At the DFT-LDA level, Ti4InMgC2 in P-6m2 shows a density of states N(E) averaged over approximately E$_{F}$ ± 0.2 eV of 0.609 states/eV per atom.

According to PET-OMAD-S (machine-learned potential), monoclinic La$_{2}$In$_{3}$Sn intermetallic in Cm, monoclinic has a Voigt–Reuss–Hill shear modulus of 25.26 GPa, a Hill Young's modulus E$_{H}$ of 65.92 GPa, a Poisson's ratio (Hill) of 0.305, a longitudinal sound velocity v$_{l}$ (polycrystalline) of 3.479 km s⁻¹, a shear sound speed (polycrystalline) of 1.843 km s⁻¹ and an elastic-constant Debye temperature T$_{D}$ of 203.0 K.

In the lab, CaAuSb (P63/mmc) shows a volume of 23.85 Å³/atom (diffraction). At the GAM level, hexagonal calcium gold antimonide CaAuSb in P6$_{3}$mc, hexagonal (remark: doubtful: this method may have relaxed the cell to another structure than the given one) shows a volume per atom of 27.3 A^3/atom.

At the r2SCAN+D3(BJ) level, tetragonal Rb$_{2}$NbSeCl$_{5}$ in I4mm, tetragonal (P = 4 GPa) shows a volume per atom of 24.5 A^3/atom.